1. MoSi2-type Ti2Pd (space group I4/mmm, tetragonal): DFT-PBEsol Debye temperature derived from elastic moduli 411.2 K
2. tetragonal rutile SnO2, +2.4% axial strain in the [100] direction: DFT-r2SCAN lowest ω_opt(Γ) (< 0 if imaginary) 127.3 cm⁻¹, directionally averaged lattice thermal conductivity κ_L at room temperature 43.01 W m⁻¹ K⁻¹, basal-plane (⊥ c) lattice thermal conductivity at room temperature 35.91 W m⁻¹ K⁻¹, phonon thermal conductivity along the c-axis at room temperature 57.22 W m⁻¹ K⁻¹, κ_l,avg (300 K, no isotope scattering) 45.43 W m⁻¹ K⁻¹ [lab value: unstrained SnO2 (P42/mnm): thermal conductivity = 30.3 W/(m K) (ceramic, 311 K, 98% SnO2, bulk density 6.62 g/cm3), thermal conductivity = 98 W/(m K) (along c, 300 K); unstrained SnO2 (rutile, P42/mnm): thermal conductivity = 55 W/(m K) (in the basal plane)]
3. c-BN, +2% [001] uniaxial strain, lateral dimensions fixed: DFT-PBEsol static relative permittivity 7.0 [lab value: unstrained BN (zincblende, F-43m): static permittivity = 7.1]
4. Ca2SiF8 (space group C2/m, monoclinic): DD-PBE0 calculated minimum vertical band gap 13.15 eV
5. Y6BiO12 (space group R-3, rhombohedral), biaxially strained by -4.5% in the (11-20) plane, cell otherwise fixed: DFT-PBEsol lowest ω_opt(Γ) (< 0 if imaginary) 132.0 cm⁻¹
6. GaSe (space group C2/m): rVV10 atomic volume 25.6 Å3/atom [lab value: GaSe (P63/mmc): volume = 24.13 Å³/atom (diffraction)]
7. W3VC4 (space group P-6m2, hexagonal): DFT-r2SCAN formation enthalpy -0.22 eV atom⁻¹
8. Pd5Sn7 (space group I4mm): DFT-PBEsol calculated bandgap energy 0.00 eV
9. InGaS2Se (space group Cmc2_1, orthorhombic), -0.75% axial strain in the [010] direction: evGW@r2SCAN calculated minimum vertical band gap 2.929 eV
10. TiAg2In (space group Fm-3m, cubic): DFT-PBEsol bulk modulus 120 GPa
11. PbGeSn2S3Se (space group Pm, monoclinic): SOGGA formation enthalpy -0.40 eV atom⁻¹
12. Rb2PtS2 (space group Immm, orthorhombic): DFT-r2SCAN static relative permittivity 8.2